Calculated properties

compound  space group  case  functional  remark  result  expt.
Pt  Fm-3m  -  DFT-LDA  -  computed VBM–CBM gap 0.00 eV  band gap = 0 eV (a metal, no gap)
Co1 Ni1  #166  -  DFT (PBEsol)  -  density of states N(E) averaged over approximately E_F ± 0.2 eV 1.069 states/eV per atom; Fermi-surface average of v_F 3.519 10⁵ m/s; near-E_F spin polarization -71.64 %; largest on-site spin moment 1.730 μB  Co1 Ni1 (Fm-3m): ordered moment = 1.8 μB (for Co, neutron diffraction)
C2 Hf1 Ta1  #123  same cell size and shape as TiTaC₂  DFT (PBE)  -  density of states N(E) averaged over approximately E_F ± 0.2 eV 0.252 states/eV per atom; Fermi-surface average of v_F 8.307 10⁵ m/s  -
Sr2TiNbO6  P4/mmm  +1.6% uniaxial strain along [001]  DFT (PBEsol)  -  average transverse strain -0.301 %  -
ordered Ga₀.₅Al₀.₅Sb  #156  -  PBEsol+D3(BJ)  -  volume per atom 27.9 A^3/atom  -
Mo1 S2 Se2 W1  #187  -  HSE06@PBE  -  computed direct band gap 1.248 eV  Mo1 S2 Se2 W1 (alloy, P63/mmc): optical gap = 1.74 eV (nanostructure, UV-Vis absorbance)
NbNi2In  P4/mmm  -  DFT (PBEsol)  -  density of states N(E) averaged over approximately E_F ± 0.2 eV 0.738 states/eV per atom; Fermi-surface average of v_F 3.066 10⁵ m/s  -
C5 Si3  -  nanosheet  DFT (PBE)  doubtful  electron affinity (EA) 4.16 eV  -
nickel (Ni)  #229  -  DFT (PBE)  -  volume per atom 11.0 A^3/atom  Ni (Fm-3m): volume = 10.94 Å³/atom (diffraction)
Nb1 O6 Ru1 Sr2  #87  biaxial ε_∥ = -1.5%, (001) plane  DFT-LDA  -  density of states N(E) averaged over approximately E_F ± 0.2 eV 0.395 states/eV per atom; near-E_F spin polarization -53.76 %; largest on-site spin moment 0.481 μB  -
calcite-type ScBO3  R-3c  +2.4% biaxial strain in the (0001) plane  DFT (PBE)  -  volume per atom 10.5 A^3/atom  unstrained ScBO3 (R-3c): volume = 9.93 Å³/atom (diffraction)
O6 Sn2 Ti1 Zr1  #99  P = 8 GPa  DFT (PBE)  -  relative volume change -8.630 %  -
In2GaN3  Cm  -  DFT (PBE)  doubtful: it includes the strain energy of another functional's geometry  ΔH_f -0.01 eV per atom  -
Ag1 Co5 Cu2  #6  +1.6% biaxial strain parallel to (100), zero out-of-plane strain  EAM (force field)  -  ΔE vs. the undeformed cell 6.088 meV per atom; average in-plane normal stress (+ tensile, − compressive) 4.848 GPa  -
Ba1 Hf2 O6 Sr1  #123  +1% uniaxial deformation along [110]  RPBE  -  volume per atom 14.9 A^3/atom  -
Pt1 Se8 Sn1 V2  #156  biaxial ε_∥ = -2%, (0001) plane  rev-vdW-DF2  -  volume per atom 21.7 A^3/atom  -
Nb4Ge3C  P-43m  -  PET-MAD-S 1.6 (machine-learned potential)  without LO-TO splitting  ω_max(Γ) 546 1/cm  -
Be1 Pb2 Sr1 Ti1  #129  -  MS2  doubtful  density of states N(E) averaged over approximately E_F ± 0.2 eV 0.464 states/eV per atom; largest on-site spin moment 1.295 μB  -
WSnSe4  P-6m2  on the lattice of WSnS4  r2SCAN meta-GGA  -  density of states N(E) averaged over approximately E_F ± 0.2 eV 0.308 states/eV per atom  -
Cu  Fm-3m  +1% biaxial strain in the (001) plane  r2SCAN meta-GGA  -  Fermi-surface average of v_F 11.55 10⁵ m/s  -
ordered Hf₀.₅Zr₀.₅N  #123  -  DFT (PBE)  without LO-TO splitting  ω_max(Γ) 502 1/cm  -
FeBr3  R-3  -  DFT-LDA  not the ground state  net magnetic moment μ 1.19 μB/atom  -
Bi1 Li2 Nb1 O6  #148  -  SevenNet-l3i5 (machine-learned potential)  -  volume per atom 11.7 A^3/atom  -
InCuH2O2  P-4m2  at 4 GPa  DFT (PBE)  -  volume per atom 10.7 A^3/atom  -
B1 Ga1 P2  #160  -0.5% uniaxial deformation along [0001]  DFT (PBEsol)  -  average transverse strain 0.093 %  -
CoMg2  P-3m1  -  DFT (PBEsol)  -  net magnetic moment μ 0.40 μB/atom  -
Al2 Hf1 Mg1 O6  #123  -  MACE-MPA-0 (machine-learned potential)  -  bulk modulus K 199 GPa  -
ordered Cd₀.₂₅Zn₀.₇₅S  #156  -  DFT (PBEsol)  -  m_h* (harmonic average over directions) 0.542 m_e  -
indium(II) sulfide (InS)  -  nanosheet, uniaxial ε = +4.5% along the shortest lattice translation  WC  -  VBM depth below vacuum 6.31 eV  -
Cu1 Ga5 Se8  #111  -  DFT (PBEsol)  -  ΔH_f -0.53 eV per atom  -
Ge2 Ni1 Pt3 Si2  #6  strained +4.5% in shear between [010] and [100]  SevenNet-0 (machine-learned potential)  -  ΔE vs. the undeformed cell 2.856 meV per atom; shear stress 1.322 GPa  -
zinc monoselenide (ZnSe)  #186  same cell size and shape as ZnS  DFT (PBE)  without LO-TO splitting  ω_max(Γ) 263 1/cm  unstrained ZnSe (zinc blende, F-43m): highest zone-centre phonon = 205 cm⁻¹ (powder, 300 K, Raman scattering)